We ran PBE+U on Td-tungsten ditelluride and found that its volume per atom is 33.8 Å³/atom.

As measured, ZnCr2O4 (Fd-3m) has a volume of 10.32 Å³/atom (298 K, diffraction). We ran optB88-vdW on ZnCr2O4 (Fd-3m) and found that its volume per atom is 10.4 Å³/atom.

When MnPt (P4/mmm) is measured, the volume is 14.66 Å³/atom (diffraction). When CuAu-I-type platinum manganese is calculated with r²SCANh, the volume per atom is 14.9 Å³/atom.

Experimentally, CsMnBr3 (P63/mmc) has a volume of 32.76 Å³/atom (diffraction). When hexagonal cesium manganese bromide (P6_3/mmc) is calculated with revPBE+D3 (remark: D3 may have made this false), the volume per atom is 33.0 Å³/atom.

When ZnSb2O6 (P42/mnm) is measured, the volume is 11.19 Å³/atom (diffraction). We ran HSE06+D3 on tetragonal zinc antimonate (P4_2/mnm) and found that its volume per atom is 11.1 Å³/atom.

In the lab, Sr4V2O4(Se2O5)(SeO3)4 (Fdd2) shows a volume of 14.90 Å³/atom (296 K, diffraction). We ran LDA on orthorhombic Sr4V2O4(Se2O5)(SeO3)4 (Fdd2) and found that its volume per atom is 13.7 Å³/atom.

Experiment gives NbIr (P4/mmm) a volume of 15.67 Å³/atom (diffraction). We ran vdW-DF-cx on L10 NbIr and found that its volume per atom is 15.6 Å³/atom.

Measurements on MnTiO3 (R-3) find a volume of 10.89 Å³/atom (diffraction). When pyrophanite (MnTiO3) (R-3) is calculated with r²SCAN, the volume per atom is 10.7 Å³/atom.

Measurements on LiGaS2 (Pna21) find a volume of 19.90 Å³/atom (diffraction). We ran PBE on orthorhombic lithium thiogallate and found that its volume per atom is 20.6 Å³/atom.

When CaFeSi2O6 (C2/c) is measured, the volume is 11.35 Å³/atom (diffraction). We ran vdW-DF-cx on hedenbergite (CaFeSi2O6) and found that its volume per atom is 11.1 Å³/atom.

Experiment gives ZrN (Fm-3m) a volume of 11.99 Å³/atom (diffraction). When rock-salt zirconium nitride (Fm-3m) is calculated with optB88-vdW, the volume per atom is 12.1 Å³/atom.

As measured, HgSb4S8 (C2/c) has a volume of 24.64 Å³/atom (diffraction). We ran vdW-DF3-opt2 on livingstonite HgSb4S8 and found that its volume per atom is 23.8 Å³/atom.

When MgZn2-type HfAl2 is calculated with PBEsol, the volume per atom is 16.9 Å³/atom.

Measurements on AgGaS2 (I-42d) find a volume of 21.30 Å³/atom (diffraction). When chalcopyrite silver gallium sulfide (I-42d) is calculated with r²SCANh, the volume per atom is 21.5 Å³/atom.

When rhombohedral cesium germanium chloride is calculated with PBE+D3, the volume per atom is 31.2 Å³/atom.

Experimentally, Os2Si3 (Pbcn) has a volume of 13.74 Å³/atom (diffraction). We ran HSEsol on orthorhombic osmium sesquisilicide (Pbcn) and found that its volume per atom is 13.7 Å³/atom.

In experiments on Co2Si (Pnma), the volume is 10.89 Å³/atom (diffraction). We ran RPBE on α-dicobalt silicide and found that its volume per atom is 10.9 Å³/atom.

When Cs3Sb2Cl9 (P321) is measured, the volume is 33.68 Å³/atom (diffraction). When trigonal cesium antimony chloride (P321) is calculated with optB88-vdW, the volume per atom is 32.5 Å³/atom.

When Th7Rh3 (P63mc) is measured, the volume is 27.40 Å³/atom (diffraction). We ran B3LYP on Th7Rh3 (P63mc) and found that its volume per atom is 28.8 Å³/atom.

In experiments on Na7Co2O6 (C2/c), the volume is 14.47 Å³/atom (diffraction). When monoclinic Na7Co2O6 (sodium cobalt oxide) (C2/c) is calculated with r²SCANh, the volume per atom is 13.9 Å³/atom.

We ran LDA on gamma'-MoC (P63/mmc) and found that its volume per atom is 10.1 Å³/atom.

When Sr2CdGe2OS6 (P-421m) is calculated with r²SCAN+D3, the volume per atom is 23.8 Å³/atom.

Experimentally, HfMn2 (P63/mmc) has a volume of 14.79 Å³/atom (diffraction). We ran HSE06+D3 on C14 Laves phase HfMn2 and found that its volume per atom is 17.1 Å³/atom.

Experiment gives B2S3 (P21/c) a volume of 20.04 Å³/atom (diffraction). When boron sulfide-I is calculated with BEEF-vdW, the volume per atom is 22.8 Å³/atom.

As measured, HgF (I4/mmm) has a volume of 18.25 Å³/atom (diffraction). We ran r²SCANh on tetragonal mercurous fluoride (I4/mmm) and found that its volume per atom is 18.4 Å³/atom.

Measurements on Cs2ZnGe3Se8 (P212121) find a volume of 30.14 Å³/atom (293 K, diffraction). When orthorhombic Cs2ZnGe3Se8 (P2_12_12_1) is calculated with vdW-DF-cx, the volume per atom is 29.4 Å³/atom.

When CoSb3 (Im-3) is measured, the volume is 23.69 Å³/atom (diffraction). We ran r²SCAN+rVV10 on CoSb3 (Im-3) and found that its volume per atom is 22.9 Å³/atom.

Measurements on Na2CdGe2Se6 (Cc) find a volume of 27.11 Å³/atom (296 K, diffraction). When monoclinic Na2CdGe2Se6 (Cc) is calculated with vdW-DF-cx, the volume per atom is 27.3 Å³/atom.

In the lab, Cu2Sb (P4/nmm) shows a volume of 16.28 Å³/atom (diffraction). We ran RPBE on cuprostibite (dicopper antimonide) and found that its volume per atom is 17.2 Å³/atom.

Experimentally, BaNiF4 (Cmc21) has a volume of 14.59 Å³/atom (296 K, diffraction). We ran PBEsol on orthorhombic barium nickel fluoride (Cmc2_1) and found that its volume per atom is 14.2 Å³/atom.

In the lab, CsF (Fm-3m) shows a volume of 27.11 Å³/atom (diffraction). When rock-salt cesium fluoride (Fm-3m) is calculated with LDA, the volume per atom is 24.5 Å³/atom.

Experimentally, NiAl (Pm-3m) has a volume of 11.96 Å³/atom (diffraction). We ran r²SCAN, at 300 K with vibrations on B2 nickel monoaluminide and found that its volume per atom is 11.9 Å³/atom.